Calculations on Sn$_{2}$GaAlBa in I$\bar{4}$m2, tetragonal with SCAN+rVV10 (remark: doubtful: it includes the strain energy of another functional's geometry) yield a formation energy of -0.4 eV/atom.

With rev-vdW-DF2, we obtain for CuZrGe$_{2}$ in P4/nmm, tetragonal a formation energy of -0.5 eV/atom.

Calculations on ZnCoB in P4/nmm with SCAN (remark: doubtful: it includes the strain energy of another functional's geometry) yield a formation energy of 0.0 eV/atom.

Experiment gives InN (P63mc) a formation enthalpy of -17 kJ/mol (298 K, Barin thermochemical tables). Calculations on InN in R3m, rhombohedral with GGA-PBEsol yield a formation energy of 0.0 eV/atom.

Calculations on AlGa$_{5}$As$_{2}$Sb$_{4}$ in P3m1, trigonal with rVV10 (remark: doubtful: it includes the strain energy of another functional's geometry) yield a formation energy of -0.2 eV/atom.

Calculations on Fe4AlGaB4 in C2/m with GGA-PBEsol (remark: doubtful: it relaxed to a cell whose proportions differ from the given one's by over 8%) yield a formation energy of -0.4 eV/atom.

With r²SCAN, we obtain for GaAu$_{3}$Ba$_{2}$ in Pmm2, orthorhombic a formation energy of -0.8 eV/atom.

Calculations on AgCuSc in I4mm, tetragonal with rev-vdW-DF2 yield a formation energy of -0.3 eV/atom.

Calculations on ScTi3 in Cmcm with r²SCAN+SOC yield a formation energy of 0.1 eV/atom.

Calculations on HfZnN$_{2}$ in R$\bar{3}$m, rhombohedral with PET-OMat-S (machine-learned potential) yield a formation energy of -1.0 eV/atom.

Calculations on Mg2RhIn3 in R-3m with PET-MAD-S 1.6 (machine-learned potential) yield a formation energy of -0.2 eV/atom.

With HSE06, we obtain for SnSi$_{5}$ in P3m1, trigonal (remark: doubtful: it includes the strain energy of another functional's geometry) a formation energy of 0.1 eV/atom.

Calculations on Sn$_{2}$AgSb in R$\bar{3}$m, rhombohedral with GGA-PBEsol yield a formation energy of 0.0 eV/atom.

With r²SCAN, we obtain for RhLi2Ga in P4/mmm a formation energy of -0.4 eV/atom.

Calculations on MoV in Pm-3m with RPA@r²SCAN yield a formation energy of -0.1 eV/atom.

Calculations on Ag$_{5}$Au in P$\bar{6}$2m, hexagonal with AM05 yield a formation energy of 0.0 eV/atom.